Simulation summary

compound & symmetry & case & theory & remark & result & observed \\
\hline
Bi3As5Te6 & Pm & - & SG4 & - & formation energy -0.03 eV/atom & - \\
(110) BiSnAg surface & I4mm & film 11.9 angstroms in thickness & HSE & doubtful: it includes the strain energy of another functional's geometry & surface energy 0.35 J/m2 & - \\
Co2CdF6 & P-31m & - & r²SCAN+rVV10 & doubtful: it includes the strain energy of another functional's geometry & formation energy -2.32 eV/atom & - \\
(110) Zn2PdHf surface & F-43m & film 8.9 angstroms in thickness & r²SCAN+rVV10 & - & theoretical band gap 0.00 eV & - \\
MnPS3 & C2/m & - & rev-vdW-DF2 & - & largest spin moment on one atom 4.156 μB & ordered moment 4.43 μB (monoclinic layered, antiferromagnetic, for Mn, neutron powder diffraction) \\
Pb3NiY5 & P63/mcm & neutral V_Pb, 36-site supercell, all Δμ = 0 relative to the elemental phases & HSE & doubtful: it includes the strain energy of another functional's geometry & formation energy 3.02 eV & - \\
Ga2Fe6B & P31m & - & r²SCAN & - & density of states within about 0.4 eV of the Fermi level 0.489 states/eV per atom; spin polarisation near the Fermi level -58.64 %; largest spin moment on one atom 2.760 μB & - \\
FeCoNi & - & (001) film, about 11 Å thick (on the ordered crystal's own axes), with Cu for the outermost Fe & HSE & - & work function 4.27 eV & - \\
Ga3Rh & P42/mnm & - & GGA-PBEsol & - & formation energy -0.44 eV/atom & formation enthalpy -179.6 kJ/mol (powder, high-temperature direct synthesis calorimetry) \\
RbGeSbBr6 & P312 & neutral Rb_i, 27-site supercell & r²SCAN+D3(BJ)-ATM & - & net spin moment of the cell 1 μB & - \\
(110) GaCo4Sc5 surface & P4/mmm & film 8.8 angstroms in thickness & HSEsol & - & work function 4.02 eV & - \\
low-temperature orthorhombic CuLa2O4 & - & Al_Cu, substituted fraction x = 1/4 & PET-OMat-S (machine-learned potential) & - & substitution energy -5.06 eV & - \\
(100) Cu4Ag2Ni surface & I4mm & film 4.1 angstroms in thickness & DFT-LDA & - & net magnetic moment 0.06 μB/atom & - \\
V3S4 & P63/m & Sn substituting for V, 1 in 12 & r²SCAN & - & substitution energy 3.86 eV & - \\
(100) ZnAgMn surface & P4/nmm & film 4.2 angstroms in thickness & GGA-PBEsol & - & theoretical band gap 0.00 eV & - \\
InSnI3 & R-3 & - & HSE & - & lattice constant a 8.377 Å; lattice constant c 23.36 Å; density 4.311 g/cm³; mean distance to the nearest neighbour 3.145 Å; shortest distance between two atoms 3.059 Å & - \\
MnTl2SiSe4 & I-42m & - & HSE & not the ground state & volume 27.2 Å³/atom & - \\
SnCuAgTe3 & P21/m & neutral Te_Sn, 24-site supercell & GGA-PBEsol & - & density of states within about 0.4 eV of the Fermi level 0.461 states/eV per atom & - \\
(100) In2SrI4 surface & C2/m & film 6.1 angstroms in thickness & r²SCAN+SOC & - & ionization energy 5.85 eV & - \\
Fe3Pt4Ni2 & C2/m & (100) surface, 15.7 Å film & GGA-PBEsol & - & surface energy 2.41 J/m2 & - \\
ScPtNiGa & P-6m2 & (11-20) surface, 8.3 Å film & HSE & - & theoretical band gap 0.00 eV & - \\
(10-10) Sn2Al3CoLa3 surface & P-62m & film 19.2 angstroms in thickness & HSE12s & - & work function 3.17 eV & - \\
eta-Ta2N3 & - & - & r²SCAN+SOC & doubtful: the cell's symmetry or starting geometry may have kept it from a lower structure & density of states within about 0.4 eV of the Fermi level 0.269 states/eV per atom & - \\
(100) BiMnS2Br surface & C2/m & film 18.7 angstroms in thickness & DFT-LDA & not the ground state & net magnetic moment 1.00 μB/atom & - \\
Sn3ZrS7Te & P3m1 & neutral V_Sn (site 1 of 3), 36-site supercell, all Δμ = 0 relative to the elemental phases & r²SCAN-L & doubtful: it includes the strain energy of another functional's geometry & formation energy 0.46 eV & - \\
ReKBr6 & R-3 & Mn_Re, substituted fraction x = 1/4 & r²SCAN & doubtful: the average over energy may be far from the value at the Fermi level itself, and can even change the other way & density of states within about 0.4 eV of the Fermi level 0.577 states/eV per atom; spin polarisation near the Fermi level 56.29 % & - \\
Pt9Zr2Y & P4/mmm & Hf_Zr, substituted fraction x = 1/4 & r²SCAN & - & density of states within about 0.4 eV of the Fermi level 0.346 states/eV per atom & - \\
CdAt2 & R-3m & 2D form, 1-layer slab & rVV10 & - & cleavage energy 0.30 J/m2 & - \\
Sn4AuAg5Sb4 & P-1 & - & PET-MAD-S 1.6 (machine-learned potential) & - & bulk modulus 60 GPa & - \\
Ru3Ba2O10 & C2/m & - & SevenNet-0 (machine-learned potential) & - & shear modulus (Hill average) 23.99 GPa; Young's modulus (Hill average) 63.21 GPa; Poisson's ratio (Hill average) 0.317; longitudinal speed of sound in a polycrystal 4.052 km/s; transverse speed of sound in a polycrystal 2.096 km/s; elastic Debye temperature 283.6 K & - \\
RhMo2Ta3 & Cmmm & - & HSE & - & density of states within about 0.2 eV of the Fermi level 0.310 states/eV per atom & - \\
Ga4PAsSb2 & Amm2 & - & optPBE-vdW & - & theoretical gap between filled and empty levels 0.000 eV & - \\